Calculated properties

1. AgNiHfO4 (space group Imma, orthorhombic): r²SCAN largest spin moment on one atom 1.340 μB
2. CuGe2Pb3O6 (space group P4mm, tetragonal): rSCAN largest spin moment on one atom 0.089 μB
3. SrFe2Ge2O8 (space group P-3, trigonal): r²SCAN largest spin moment on one atom 4.050 μB
4. Ni2TlSb (space group Cmc21, orthorhombic): GGA-PBE largest spin moment on one atom 0.000 μB
5. Mn2PCl (space group P-6m2, hexagonal): HSE largest spin moment on one atom 4.113 μB
6. double perovskite strontium copper tellurate, +2.4% (001) biaxial strain: PBE+D3 largest spin moment on one atom 0.758 μB [expt.: unstrained Sr2CuTeO6 (I4/m): ordered moment 0.69 μB (for Cu, at 1.5 K, by neutron diffraction)]
7. LiV2O5 (space group Pmmn, orthorhombic): DFT-LDA largest spin moment on one atom 0.001 μB
8. Mo4InSe8 (space group F-43m, cubic), uniaxial strain ε = +3% along [110]: GGA-PBE (remark: doubtful: the cells may differ in a second way, such as a distortion that only some of them made, so their differences needn't come from the stated change) largest spin moment on one atom 0.138 μB
9. Sr3CoSb2O9 (space group Immm, orthorhombic): PBE+U largest spin moment on one atom 2.680 μB
10. Mg2FeIr5C2 (space group P4/mbm): GGA-PBE largest spin moment on one atom 2.840 μB
11. rhombohedral perovskite lanthanum manganite, ferromagnetic order: GGA-PBEsol largest spin moment on one atom 3.329 μB [expt.: LaMnO3 (orthorhombic, Pnma): ordered moment 3.87 μB (for Mn)]
12. chromium(III) telluride (space group R-3, rhombohedral), uniaxial strain ε = +3.6% along [0001]: GGA-PBEsol largest spin moment on one atom 2.809 μB, energy relative to the unstrained cell 3.946 meV/atom, uniaxial stress, positive in tension 1.490 GPa [expt.: Cr2Te3 (P-31c): ordered moment 2.78 μB (for Cr, the largest of three Cr sites, by neutron scattering, on a single crystal)]
13. GdRe4Si2 (space group P42/mnm): PBE+U largest spin moment on one atom 6.890 μB
14. GdHgPb (space group P63/mmc, hexagonal): GGA-PBE largest spin moment on one atom 6.804 μB
15. corundum vanadium(III) oxide (space group R-3c, rhombohedral), sheared by +3% between the [0001] and [1-100] axes: DFT-LDA largest spin moment on one atom 0.974 μB [expt.: unstrained V2O3 (R-3c): ordered moment 1.2 μB (for V)]
16. NiWO4 (space group P2/c), spins ferromagnetic: vdW-DF largest spin moment on one atom 1.581 μB [expt.: NiWO4 (P2/c): ordered moment 2.25 μB (single crystal, for Ni, single-crystal neutron diffraction)]
17. CuCrPbO4 (space group C2/m, monoclinic): r²SCAN largest spin moment on one atom 2.810 μB
18. chromium mononitride (space group I4/mmm, tetragonal), at a pressure of 10 GPa: GGA-PBE largest spin moment on one atom 2.078 μB [expt.: CrN (orthorhombic, Pnma) at ambient pressure: ordered moment 2.4 μB (for Cr)]
19. LiNiI3O9 (space group P-1, triclinic): PBE+U largest spin moment on one atom 1.800 μB
20. MnSb2F12 (space group P-1, triclinic): DFT-LDA largest spin moment on one atom 4.420 μB
21. RbMn7O12 (space group Im-3, cubic): PBE+U largest spin moment on one atom 3.980 μB
22. Fe7Co3Pd3Ni (space group P4mm), +3.6% biaxial strain in the (001) plane: GGA-PBE largest spin moment on one atom 3.067 μB, energy relative to the unstrained cell 10.62 meV/atom, mean in-plane stress, positive in tension 2.913 GPa
23. FeC2N2S2 (space group P-1, triclinic), ε_biax = +1.6% in the (001) plane, all other strains zero: optB88-vdW largest spin moment on one atom 1.870 μB [expt.: unstrained FeC2N2S2 (C2/m): ordered moment 4.95 μB (for Fe, 10 K, neutron powder diffraction)]
24. H4FeO2Cl2 (space group C2/m): GGA-PBE largest spin moment on one atom 3.689 μB
25. CoTi (space group Pm-3m, cubic), using the CoAl cell parameters: GGA-PBE (remark: doubtful) largest spin moment on one atom 0.488 μB
26. TiBrCl (space group P4/nmm): HSE largest spin moment on one atom 1.744 μB
27. NaLi2FeO3 (space group P42/mnm, tetragonal): r²SCAN largest spin moment on one atom 2.760 μB
28. ordered CrTa0.5Nb0.5O4 (space group Imm2, orthorhombic): SCAN largest spin moment on one atom 2.802 μB
29. Hg2Ni2OF6 (space group Fd-3m, cubic): r²SCAN largest spin moment on one atom 1.760 μB
30. Li2MnO2F (space group Cc, monoclinic), +1% (001) biaxial strain: r²SCAN largest spin moment on one atom 3.342 μB
31. AgCrZrS4 (space group P2/m, monoclinic), using the AgCrZrSe4 cell parameters: HSEsol largest spin moment on one atom 3.169 μB
32. cuprous chromite (space group C2/m, monoclinic): r²SCAN largest spin moment on one atom 2.841 μB [expt.: CuCrO2 (R-3m): ordered moment 2.8 μB (single crystal, for Cr, 5 K, neutron diffraction)]